VHfS3Se (space group P3m1) was studied in rVV10, where its calculated density equals 5.264 g cm⁻³, its average nearest-neighbour interatomic distance equals 2.504 angstrom, its unit cell dimension a equals 3.542 angstrom, its c lattice constant equals 11.74 angstrom and its avg. NN distance at the Hf site (6 neighbors) equals 2.543 angstrom. Within PBEsol, macedonite (lead titanate) (biaxially strained by +3% in the (100) plane) is found to have a min. optical phonon freq. at Γ (imag. as negative) of 90.95 cm-1, a mean κ_lat (T = 300 K) of 3.873 W/m·K, a lattice thermal conductivity perpendicular to the c axis at room temperature of 4.572 W/m·K, a lattice thermal conductivity κ_L along c at room temperature of 2.476 W/m·K and an isotopically pure lattice thermal conductivity κ_pure at room temperature, averaged over x, y and z of 3.881 W/m·K. In experiments on unstrained PbTiO3 (P4mm), the thermal conductivity is 2 W/(m K) (single crystal). Within r²SCAN, Cl2O2Sr2Zn (space group No. 139) is found to have a calculated density of 4.517 g cm⁻³, an average nearest-neighbour interatomic distance of 2.408 angstrom, a unit cell dimension a of 4.062 angstrom, a c lattice constant of 15.30 angstrom and an avg. NN distance at the Zn site (4 neighbors) of 2.031 angstrom. In experiments on it, a = 4.07, c = 15.201 Å (powder, 295 K, X-ray diffraction). magnesium hexafluorostannate (space group No. 225) was studied in PET-MAD-S 1.6 (machine-learned potential), where its atomic volume equals 15.3 Å3/atom. Within evGW0@r²SCAN, cesium hexafluoroiodate(V) (space group No. 148) (under biaxial strain of +2% in the (10-10) plane, other dimensions fixed) is found to have a computed energy band gap of 7.47 eV. zinc-blende Si0.5Ge0.5 (space group No. 216) (biaxially strained by +2% in the (110) plane) was studied in AM05, where its atomic volume equals 22.4 Å3/atom. Ir2RhTa (space group No. 123) was studied in LDA, where its E_form equals -0.68 eV atom⁻¹. Within HSE06, STeW (space group No. 216) (keeping the SnSTe lattice) is found to have a computed energy band gap of 0.00 eV. Within PBEsol, MgBe2ZnSe4 (space group P-42m) is found to have a min. optical phonon freq. at Γ (imag. as negative) of 77.83 cm-1. C5Si7 (space group No. 157) was studied in LDA, where its E_form equals -0.04 eV atom⁻¹. AlCu2GaOSe3 (space group No. 1) was studied in r²SCAN, where its CBM effective mass equals 0.14 m₀. Y2Se3 (space group C2/m) (-1.5% biaxial strain in the (001) plane) was studied in PET-OMat-S (machine-learned potential), where its min. optical phonon freq. at Γ (imag. as negative) equals 72.74 cm-1. Within vdW-DF-cx, Al3As2GaN2 (space group No. 38) (remark: doubtful: it includes the strain energy of another functional's geometry) is found to have an E_form of -0.52 eV atom⁻¹. As3Ga6P2Sb (space group No. 115) (biaxially strained by +2% in the (001) plane) was studied in SevenNet-0 (machine-learned potential), where its ΔE vs. the undeformed cell equals 4.889 meV/atom and its half-trace of the in-plane stress tensor (compression negative) equals 1.649 GPa. Within revPBE0+SOC, AsCdNTh (space group No. 166) is found to have an atomic volume of 21.1 Å3/atom. Within GW (G0W0@r²SCAN), Mg2S4TeZn3 (space group No. 160) (biaxially strained by -0.75% in the (0001) plane) is found to have a computed energy band gap of 1.65 eV. geikielite (magnesium titanate) (biaxially strained by +3% in the (11-20) plane) was studied in LDA, where its ΔE vs. the undeformed cell equals 16.89 meV/atom and its half-trace of the in-plane stress tensor (compression negative) equals 8.709 GPa. Within r²SCAN+rVV10, Br6FeIn (space group No. 2) is found to have a net spin moment of 0.00 Bohr magnetons per atom. Cs4In4PoTe3 (space group No. 107) was studied in PET-MAD-S 1.6 (machine-learned potential), where its E_form equals -0.69 eV atom⁻¹. Within LDA, CaSe2SnSr2Te2 (space group No. 10) (shear strain of +2.4% between the [001] and [010] directions) is found to have a computed energy band gap of 1.62 eV. Within rVV10, bromosilane (space group No. 36) (under 1 GPa) (remark: without LO-TO splitting) is found to have a maximum zone-center phonon frequency (no LO-TO splitting) of 2246 cm-1. ordered GaTe0.5S0.5 (space group No. 186) (under biaxial strain of +2.4% in the (0001) plane, other dimensions fixed) was studied in HSE06+D3 (remark: without LO-TO splitting), where its maximum zone-center phonon frequency (no LO-TO splitting) equals 301 cm-1. Cs2PdPt2Se4 (space group No. 69) was studied in MS2, where its hole effective mass (harmonic mean over directions) equals 1.084 m₀. Within PBEsol, CdHg2MgSeTe3 (space group No. 8) (remark: doubtful: the gap is so narrow that the bands may be crossed or inverted) is found to have a computed energy band gap of 0.06 eV.